Computed values

InSbSeTe2, sheet; HSE03; computed E_gap 1.0 eV
ordered Mg₀.₅Zn₀.₅O (#160); GGA-PBEsol; computed E_gap 1.4 eV [lab value: Mg0.5Zn0.5O (alloy, P63mc): band gap 4.5 eV (film)]